{"formula": "triclinic V₂OF₄", "sg": "P1̄", "case": "tin incorporated on the vanadium sublattice, on 1 of 8 sublattice sites", "xc": "r2SCAN+D3(BJ)-ATM", "calculated maximum bandgap in the neighbourhood of the Fermi energy [eV]": 0.664, "calculated HOMO-LUMO gap [eV]": 0.664}
{"formula": "tetragonal Ir₂SrGe₂", "sg": "I4/mmm", "case": "(100) surface plane, slab thickness = 6.3 Å", "xc": "HISS", "remark": "doubtful", "electronic density of states near the Fermi level (within about 0.2 eV) [states/eV per atom]": 0.384}
{"formula": "monoclinic TaMg₂N₃", "sg": "C2/c", "xc": "PBEsol", "reciprocal of the direction-averaged inverse hole effective mass [m_0]": 0.594, "G_VRH [GPa]": 73.09, "Hill Young's modulus EH [GPa]": 189.2, "Poisson's ratio (Hill)": 0.295, "polycrystalline longitudinal sound velocity [km/s]": 6.384}
{"formula": "Ru3CuAl4", "sg": "P4/mmm", "xc": "PET-MAD-S 1.6 (machine-learned potential)", "C44 [GPa]": 128.0, "Poisson's ratio (Hill)": 0.251}
{"formula": "trigonal AlGa₂NAs₂", "sg": "P3m1", "case": "carbon incorporated on the nitrogen sublattice (next to 1 Al), 25% C doping", "xc": "SCAN", "electronic density of states near the Fermi level (within about 0.4 eV) [states/eV per atom]": 0.157}
{"formula": "SnLaMg₂Ge", "case": "(100) film, ~9 Å thick, outermost Mg replaced by Al", "xc": "PBEsol", "calculated band gap Eg [eV]": 0.00}
{"formula": "orthorhombic ScYN₂", "sg": "Pmmm", "case": "neutral vacant nitrogen site (next to 2 Sc and 4 Y), 24 atoms per supercell, pure elements as reference", "xc": "HSE06", "remark": "doubtful: it includes the strain energy of another functional's geometry", "E_f [eV]": 3.64}
{"formula": "NiAs-type magnesium telluride", "sg": "P6₃/mmc", "case": "silicon incorporated on the magnesium sublattice, 12.5% Si doping", "xc": "PBEsol", "calculated maximum bandgap in the neighbourhood of the Fermi energy [eV]": 0.981, "calculated HOMO-LUMO gap [eV]": 0.981, "experimental value": "undoped MgTe (F-43m): band gap = 3.6 eV"}
{"formula": "monoclinic Hg₅BeTe₆", "sg": "Cm", "case": "(010) surface plane, slab thickness = 6.7 Å", "xc": "SCAN+rVV10", "remark": "doubtful: it includes the strain energy of another functional's geometry", "γ_surf [J m-2]": 0.23}
{"formula": "MgZnSSe", "sg": "Cm", "case": "Li substituting for Zn (site 1 of 3), 1 in 9", "xc": "MS0", "remark": "doubtful", "cell spin magnetic moment [μ_B]": 0.246, "highest spin moment of any atom [μ_B]": 0.032}
{"formula": "GaS", "sg": "R-3m", "case": "Rh substituting for Ga, 1 in 14", "xc": "B3LYP", "calculated maximum bandgap in the neighbourhood of the Fermi energy [eV]": 1.764, "calculated HOMO-LUMO gap [eV]": 1.764, "cell spin magnetic moment [μ_B]": 2, "highest spin moment of any atom [μ_B]": 1.114, "experimental value": "GaS (3-layer polytype, R-3m): band gap = 2.55 eV (film, room-temperature photoluminescence)"}
{"formula": "orthorhombic Sc₅Y₂N₇", "sg": "Immm", "xc": "r2SCAN", "unit-cell parameter a [Å]": 3.258, "b [Å]": 4.639, "c-axis lattice parameter [Å]": 22.88}